formula  symmetry  system  functional  remark  result  experiment
Al$_2$Pt$_4$MnV  P4mm, No. 99  -  DFT (PBEsol)  -  E$_{form}$ -0.67 eV/atom  -
RuMg$_2$H$_6$  Fm$\bar{3}$m, No. 225  at p = 3 GPa  hybrid DFT (HSE06)  doubtful  hole eff. mass (directional harmonic avg.) 8.472 mₑ  -
C$_6$H$_{10}$Cl$_4$N$_4$Pt  P$\bar{1}$, No. 2  at p = 6 GPa  HSE06+D3  -  volume 10.1 Å³/atom  C6H10Cl4N4Pt (P-1) at ambient pressure: volume = 12.77 Å³/atom (293 K, diffraction)
Co$_7$Mo$_6$  R$\bar{3}$m, No. 166  at p = 1.5 GPa  DFT (PBEsol)  -  volume 12.2 Å³/atom  Co7Mo6 (R-3m) at ambient pressure: volume = 12.90 Å³/atom (diffraction)
NbSn3Se6Te2  P3m1  -  optPBE-vdW  -  average DOS within approximately ±0.4 eV of the Fermi level 0.647 states/eV per atom  -
titanium monosulfide (TiS)  P$\bar{6}$m2, No. 187  +2.4% biaxial strain parallel to (11$\bar{2}$0)  DFT (PBEsol)  -  average DOS within approximately ±0.2 eV of the Fermi level 0.166 states/eV per atom; Fermi-surface average of v$_F$ 2.193 10⁵ m/s; ΔE vs. the undeformed cell 16.45 meV atom⁻¹; ⟨σ$_∥$⟩ (tension positive) 7.626 GPa  -
Ge$_4$SeF$_6$  R3, No. 146  -  rev-vdW-DF2  doubtful  hole eff. mass (directional harmonic avg.) 0.782 mₑ  -
TaNbVO$_6$  P4$_2$nm, No. 102  -  DFT (PBEsol)  not the ground state  volume 11.2 Å³/atom  -